Simulation summary

formula & symmetry & case & functional & remark & computed band gap [eV] & experiment \\
\hline
ZrTiFe2Ir2Ga2 & I222, orthorhombic & - & LDA & - & 0.00 & - \\
Mg2TiPb & P4/mmm, tetragonal & lattice fixed to that of Mg2TiHg & PBEsol+SOC & - & 0.00 & - \\
Lu2Fe2O3Se2 & I4/mmm, tetragonal & - & PBEsol+DMFT & - & 1.34 & - \\
wurtzite CdSe & P63mc & - & mBJ & - & 1.96 & band gap = 1.74 eV (α, 298 K) \\
ScAgNiGa & F-43m & - & HSE06 & - & 0.00 & - \\
Lu3FeO6 & Cmc21, orthorhombic & - & PBEsol+DMFT & - & 4.22 & - \\
CdHg2ZnTe4 & I-4, tetragonal & -1.6% equibiaxial strain in (001) & HSE06 & - & 0.80 & - \\
CuScS2 & P-4m2, tetragonal & lattice fixed to that of CuInS2 & r2SCANh & - & 2.16 & unstrained CuScS2 (P3m1): band gap = 2.05 eV (powder, diffuse reflection spectroscopy) \\
CuNiO2 & R-3m, rhombohedral & - & PBEsol+DMFT & - & 0.00 & CuNiO2 (phase not stated): band gap = 2.4 eV (sol-gel film, grain size 115 nm) \\
C3H3IN2O3 & P21/m & at 4.5 GPa & mBJ & - & 2.83 & - \\
Y8ON & C2, monoclinic & +1.5% equibiaxial strain in (010) & AM05 & - & 0.00 & - \\
α-quartz GeO2 & P3121 & +1.5% uniaxial strain along [1-100], other dimensions held & PBEsol & - & 3.34 & unstrained GeO2 (hexagonal, quartz type, P3121): band gap = 6.6 eV \\
Zn3InBiSe6 & R3 & - & vdW-DF2 & - & 1.21 & - \\
MgCd4Zn3S8 & P3m1, trigonal & - & CAM-B3LYP & - & 5.15 & - \\
Na2ScInCl6 & R3, rhombohedral & ordered, space group R3, 100% unlike pairs & DD-RSH-CAM & - & 5.19 & - \\
In3Ga4N4As3 & R3m, rhombohedral & - & PBEsol & - & 0.00 & - \\
PdPt5 & C2/m, monoclinic & at a pressure of 5 GPa & PBEsol+DMFT & - & 0.00 & - \\
BaTiPb2O6 & F-43m, cubic & - & HSE06 & - & 3.20 & - \\
Ni3AuC & Pm-3m, cubic & lattice fixed to that of Ni3AuO & PBEsol+DMFT & - & 0.00 & - \\
SrGaTaO5 & C2/c, monoclinic & +1.5% [010] uniaxial strain & DD-RSH-CAM & - & 6.47 & - \\
Mg2Ge5ZnO8 & P4mm, tetragonal & - & MS2 & doubtful: the gap is so narrow that the bands may be crossed or inverted & 0.04 & - \\
Hf4MnFe3 & P4/mmm, tetragonal & - & HSE06 & - & 0.00 & - \\
NbPd2 & Immm, orthorhombic & -1.2% equibiaxial strain in (001) & PBEsol & - & 0.00 & - \\
Mg4Zn3Se5Te2 & R3m & - & r2SCAN & - & 0.00 & - \\
K2Ga2As3 & P21/c, monoclinic & +1.5% [100] uniaxial strain & DD-PBE0 & - & 1.64 & - \\
NpBr3 & P63/m, hexagonal & +1.6% equibiaxial strain in (0001) & PBEsol+U+SOC & - & 2.77 & - \\
Bi3SbO2S4 & Cm & at 1.5 GPa & r2SCAN & - & 1.53 & - \\
C20H17N3O3 & P1 & at 2 GPa & HSE06+D3 & - & 4.13 & - \\
Ti2Ag2ZnF14 & C2/m, monoclinic & lattice fixed to that of Zr2Ag2ZnF14 & PBEsol & doubtful: the gap is so narrow that the bands may be crossed or inverted & 0.12 & - \\
MgSiO3 post-perovskite & - & -1% equibiaxial strain in (001) & LDA & - & 5.34 & unstrained MgSiO3 (enstatite, Pbca): band gap = 8.8 eV (300 K, normal-incidence specular reflectance) \\
AgCuHgGeS4 & Ama2, orthorhombic & - & r2SCAN & - & 0.00 & - \\
CsRbF4 & C2/m, monoclinic & - & HSE06 & - & 0.74 & - \\